## NbTi5C6 [P2/m], neutral C monovacancy (site 1 of 4), 24-atom cell
LDA results
density of states within about 0.4 eV of the Fermi level: 0.286 states/eV per atom

## Cs2SrMnBr6 [P-3m1], neutral interstitial Sr, 30-atom cell
PBEsol results
net spin moment of the cell: 13 μB
largest spin moment on one atom: 4.239 μB

## cubic pyrochlore calcium pyrotantalate, substitutional C on the O site (next to 4 Ca), 1 in 28
PBEsol results
substitution energy: 9.39 eV

## TiFe2Co5 [I4/mmm], (100) surface, 5.8 Å film
r2SCAN results
remark: doubtful
density of states within about 0.2 eV of the Fermi level: 0.675 states/eV per atom
spin polarisation near the Fermi level: -30.54 %
largest spin moment on one atom: 3.171 μB

## InZnVF6 [P312], (11-20) surface, 5.3 Å film
HSE06 results
largest spin moment on one atom: 1.578 μB

## Sc4ZrNi2Bi [Fmmm], Ag substituting for Bi, 1 in 4
SevenNet-l3i5 (machine-learned potential) results
remark: doubtful: it relaxed to a cell whose proportions differ from the given one's by over 8%
substitution energy: 1.14 eV

## MnAs2F12 [P-1], sheet, 2 layers
r2SCAN results
electron affinity: 5.30 eV

## Mg3La2Pd2 [C2/m]
HSE06 results
density of states within about 0.2 eV of the Fermi level: 0.490 states/eV per atom

## Sc4Al3N7 [R3m], Se substituting for N (site 3 of 7), 4.76% Se
HSE06 results
theoretical widest gap near the Fermi level: 1.143 eV
theoretical gap between filled and empty levels: 0.000 eV

## NiAsO4 [I41md], (100) surface, 9.3 Å film
PBEsol results
net moment: 0.13 μB/atom

## Ba3SrMg4Ag4 [Amm2]
PET-OMat-S (machine-learned potential) results
energy of formation: -0.22 eV/atom

## LiSbS2 [R-3], neutral S monovacancy (5-fold site), 48-atom cell, from the pure elements
PBEsol results
defect formation energy: 1.55 eV

## alpha-elemental boron [R-3m]
HSE06 results
lattice constant a: 4.878 Å
lattice constant c: 12.49 Å
observed: a = 4.908, c = 12.567 Å (α-rhombohedral)

## strontium diiodide (SrI2) [Pbca], (010) surface, 22.7 Å film
HISS results
theoretical smallest direct gap: 4.974 eV

## NbSnS2Se2 [P-3m1], neutral S antisite on the Se site, 24-atom cell
r2SCAN+D3(BJ)+SOC results
density of states within about 0.4 eV of the Fermi level: 0.303 states/eV per atom

## famatinite-type InGa3N4, (100) surface, 6.9 Å film
r2SCAN results
theoretical band gap: 0.24 eV
observed: In0.25Ga0.75N (alloy, wurtzite, P63mc): band gap = 2.71 eV (film, spectroscopic ellipsometry)